Compound, Space group, Case, Method, Mean atomic volume [Å3/atom], observed
Sr2Fe2OS2H2, I4/mmm, -, DFT-r2SCAN, 15.9, -
TiPtGa, P63/mmc, -, optB88-vdW, 15.6, -
BaAl2O4, Ama2, -, DFT-PBEsol, 14.7, BaAl2O4 (P6322): volume = 14.82 Å³/atom (diffraction)
HfTe, Pnma, -, PET-OMat-S (machine-learned potential), 24.0, -
AuZn3, Pm-3m, -, DFT-HSE06, 15.3, AuZn3 (Pm-3n): volume = 15.43 Å³/atom (diffraction)
B4PAsSb2, Pmm2, at 4 gigapascals, rSCAN, 14.8, -
Sb2Se2Te, C2/m, -, PET-OMAD-S+D3(BJ) (machine-learned potential), 26.3, Sb2Se2Te (R3m): volume = 28.79 Å³/atom (diffraction)
TlIn4I5, Immm, -, GAM, 48.7, -
Mo3As, Pm-3n, -, PET-OMat-S (machine-learned potential), 15.2, -
Na2La2Se3S, Cm, -, mBEEF, 27.6, -
tetragonal SrC2, I4/mmm, -, DFT-HSE06, 19.1, volume = 19.09 Å³/atom (diffraction)
Ga3AlP2Sb2, Cmm2, -, DFT-PBEsol, 24.2, -